Crystal  Space group  Functional  Remark  Result  experimental value
Mn2La2O3Se2  No. 139  r²SCAN  -  largest atom-resolved magnetic moment 3.92 μB; Js 0.00 T; energy of the lowest non-ferromagnetic order relative to the ferromagnetic state -172 meV per magnetic atom  ordered moment 4.15 μB (for Mn, at 6 K, by neutron powder diffraction)
Cr4O  C222  r²SCAN  -  largest atom-resolved magnetic moment 2.69 μB; Js 0.00 T; abs(P(EF)) 0.0 %  -
NdCrO3  Pnma  r²SCAN  4f moments left out  largest atom-resolved magnetic moment 2.34 μB; Js 0.00 T; energy of the lowest non-ferromagnetic order relative to the ferromagnetic state -58 meV per magnetic atom  ordered moment 2.55 μB (for Cr, 4.2 K)
CoFeB  No. 127  r²SCAN  -  largest atom-resolved magnetic moment 2.47 μB; Js 1.64 T; abs(P(EF)) 70 %; energy of the lowest non-ferromagnetic order relative to the ferromagnetic state 117 meV per magnetic atom  -